Computed values

Crystal; Space group; Theory; Volume [Å³ per atom]; measured
La5Zn2Sn intermetallic; I4/mcm, #140; r²SCAN+D3(BJ)+SOC; 30.0; volume 31.06 Å³/atom (293 K, diffraction)